{"compound": "A15 trichromium silicide", "system": "-1.2% biaxial strain in the (111) plane", "method": "GGA-PBE", "volume [Å³/atom]": 11.3, "experimental value": "unstrained Cr3Si (Pm-3n): volume 11.81 Å³/atom (diffraction)"}
{"compound": "TaZrCN", "space_group": "#123", "system": "-0.8% uniaxial strain along [001]", "method": "r2SCAN meta-GGA", "volume [Å³/atom]": 11.6}
{"compound": "platinum (Pt)", "method": "GGA-PBE", "volume [Å³/atom]": 15.6, "experimental value": "volume 15.08 Å³/atom (diffraction)"}
{"compound": "HfTiV2O8", "space_group": "C222", "method": "rSCAN", "volume [Å³/atom]": 11.7}
{"compound": "calcite-type gallium borate", "space_group": "#167", "system": "-1.2% biaxial strain in the (0001) plane", "method": "PET-MAD-S 1.6 (machine-learned potential)", "volume [Å³/atom]": 8.5, "experimental value": "unstrained GaBO3 (R-3c): volume 8.53 Å³/atom (100 K, diffraction)"}
{"compound": "Ni3PtSi4", "space_group": "#36", "method": "GFN1-xTB (tight binding)", "remark": "doubtful: it relaxed to a cell whose proportions differ from the given one's by over 8%", "volume [Å³/atom]": 14.6}
{"compound": "Ga5P2As3", "space_group": "R3m", "system": "+0.75% uniaxial strain along [11-20]", "method": "PET-OMAD-S+D3(BJ) (machine-learned potential)", "volume [Å³/atom]": 21.1}
{"compound": "CuCdO2", "space_group": "#156", "system": "+0.8% uniaxial strain along [0001]", "method": "DFT-LDA", "remark": "doubtful", "volume [Å³/atom]": 12.9}
{"compound": "rubidium hexafluoroarsenate (RbAsF6)", "space_group": "#148", "method": "CHGNet 0.3.0 (machine-learned potential)", "remark": "doubtful", "volume [Å³/atom]": 16.7}
{"compound": "Pb2HfTiO6", "space_group": "Amm2", "method": "MACE-MPA-0 (machine-learned potential)", "volume [Å³/atom]": 14.0}
{"compound": "Sr-122 (SrFe2As2)", "space_group": "#139", "method": "LAK", "remark": "doubtful", "volume [Å³/atom]": 18.5, "experimental value": "volume 19.04 Å³/atom (diffraction)"}
{"compound": "half-Heusler TiNiSn", "space_group": "F-43m", "method": "PET-OMat-S+D3(BJ) (machine-learned potential)", "volume [Å³/atom]": 16.9, "experimental value": "volume 17.47 Å³/atom (diffraction)"}
{"compound": "rock-salt GaN", "space_group": "Fm-3m", "method": "r2SCAN meta-GGA", "volume [Å³/atom]": 9.5, "experimental value": "GaN (P63mc): volume 11.52 Å³/atom (diffraction)"}
{"compound": "Nb2S2SeTe", "space_group": "P3m1", "system": "P3m1 order with 27% unlike pairs", "method": "PBE+D3(BJ)", "volume [Å³/atom]": 20.8}
{"compound": "hexagonal sodium antimonide", "space_group": "#194", "method": "rSCAN", "volume [Å³/atom]": 29.1, "experimental value": "volume 29.48 Å³/atom (diffraction)"}
{"compound": "RbN2", "space_group": "#139", "method": "GGA-PBE", "volume [Å³/atom]": 22.3}